{"compound": "Pb2(VO)3(SeO3)5", "space_group": "Pnma, orthorhombic", "experiment": "a = 17.013, b = 10.71, c = 9.059 Å (293 K, diffraction, on the paper's own axes)", "method": "revPBE+D3", "remark": "D3 may have made this false", "lattice constant a [Å]": 16.894, "lattice constant b [Å]": 10.848, "lattice constant c [Å]": 9.069}